Simulation summary

compound, space group, functional, result, experiment
sillenite Bi₁₂TiO₂₀, -, "HSE06, corrected for spin-orbit coupling", calculated lowest direct bandgap 3.51 eV, -
TlCl, Pm-3m, r2SCANh, a-axis length 3.839 angstrom, "a = 3.83 Å (CsCl type, 298 K)"
Os2Si3, Pbcn, rev-vdW-DF2, a-axis length 11.214 angstrom; lattice parameter b 9.007 angstrom; c 5.614 angstrom, "a = 11.094, b = 8.927, c = 5.551 Å (diffraction, on the paper's own axes)"
monoclinic As₂Te₃, -, HSEsol, aggregate shear modulus 20.4 GPa; Young's modulus (isotropic average) 49.1 GPa; Poisson coefficient ν in the isotropic approximation 0.204; elastic stiffness c11 39.4 GPa; elastic stiffness c12 8.4 GPa; elastic stiffness c13 8.7 GPa, -